{"compound": "GaN3Sc2", "space_group": "P3m1, No. 156", "method": "r2SCAN", "formation energy per atom [eV per atom]": -1.64}
{"compound": "YCoO3", "space_group": "Cc", "method": "HSE06", "calculated minimum direct energy gap [eV]": 2.38}
{"compound": "As2CrNb(02-21)", "space_group": "P-3m1, No. 164", "method": "r2SCAN", "γ_surf [J/m²]": 1.20}
{"compound": "CaAs2O6", "space_group": "P-31m", "method": "r2SCAN+rVV10", "formation energy per atom [eV per atom]": -2.00}
{"compound": "Cu3O3Sc", "space_group": "P63/mcm, No. 193", "method": "r2SCAN", "net magnetic moment μ [μB per atom]": 0.00}
{"compound": "SiU3", "space_group": "I4/mmm, No. 139", "method": "PBEsol", "formation energy per atom [eV per atom]": -0.24, "experimental value": "SiU3 (I4/mcm): formation enthalpy -100 kJ/mol (fluorine bomb calorimetry)"}
{"compound": "Ge2O6Ta", "space_group": "P21/c, No. 14", "method": "r2SCAN", "crystal density [g/cm³]": 7.02, "energy relative to competing phases [meV atom⁻¹]": 45, "crystal binding energy relative to isolated atoms [eV per atom]": 5.86}
{"compound": "Fe3Ge", "space_group": "Fm-3m", "system": "(311) surface", "method": "r2SCAN", "γ_surf [J/m²]": 1.77}
{"compound": "HLaO2", "space_group": "P21/m, No. 11", "method": "HSE06", "calculated minimum direct energy gap [eV]": 5.63}
{"compound": "GeScW2", "space_group": "P42/n, No. 86", "method": "r2SCAN", "crystal density [g/cm³]": 11.98, "energy relative to competing phases [meV atom⁻¹]": 392, "crystal binding energy relative to isolated atoms [eV per atom]": 6.02, "Fermi-level density of states [per eV per atom]": 0.52}
{"compound": "Ba5NiO2", "space_group": "I4/mmm, No. 139", "method": "r2SCAN", "remark": "the magnetic order is undecided", "largest local moment [Bohr magnetons]": 0.06, "magnetisation μ0M [T]": 0.05, "magnitude of the spin polarisation of the Fermi-level density of states [%]": 12}
{"compound": "epsilon-InSe", "space_group": "P-6m2", "method": "r2SCAN+rVV10", "net magnetic moment μ [μB per atom]": 0.00}
{"compound": "CoIrO3", "space_group": "P-421m, No. 113", "method": "r2SCAN+U", "formation energy per atom [eV per atom]": -0.97}
{"compound": "C3Co2FeLu3", "space_group": "P42/mmc, No. 131", "method": "r2SCAN", "net magnetic moment μ [μB per atom]": 0.00}
{"compound": "Ir6MnMo", "space_group": "P-6m2, No. 187", "method": "r2SCAN+rVV10", "crystal density [g/cm³]": 19.25, "energy relative to competing phases [meV atom⁻¹]": 4, "crystal binding energy relative to isolated atoms [eV per atom]": 7.18, "Fermi-level density of states [per eV per atom]": 0.60}
{"compound": "Sb2Te2S", "space_group": "R-3m", "system": "(0001) surface", "method": "r2SCAN+rVV10", "E_vac − E_VBM [eV]": 5.02}
{"compound": "Cr2Ga3Si", "space_group": "P4mm", "method": "r2SCAN", "cell volume per atom [Å3/atom]": 14.7}
{"compound": "BMn3N", "space_group": "Cmcm, No. 63", "method": "r2SCAN", "G [GPa]": 109, "elastic modulus (E) [GPa]": 263}
{"compound": "Si3W", "space_group": "Pmma, No. 51", "method": "r2SCAN", "net magnetic moment μ [μB per atom]": 0.00}
{"compound": "O6V2Zr", "space_group": "C2/m, No. 12", "method": "r2SCAN+U", "cell volume per atom [Å3/atom]": 11.2}
{"compound": "Cl6PtW", "space_group": "R-3, No. 148", "method": "r2SCAN+rVV10", "crystal density [g/cm³]": 5.27, "energy relative to competing phases [meV atom⁻¹]": 112, "crystal binding energy relative to isolated atoms [eV per atom]": 3.67}
{"compound": "Hf2Ni9Zr", "space_group": "R-3m, No. 166", "method": "r2SCAN", "formation energy per atom [eV per atom]": -0.48}
{"compound": "O5SnZn3", "space_group": "P63/mmc, No. 194", "system": "NSP calculation", "method": "r2SCAN", "calculated VBM–CBM gap [eV]": 0.00}
{"compound": "Al2MoO6", "space_group": "P21/c, No. 14", "method": "r2SCAN", "formation energy per atom [eV per atom]": -2.72}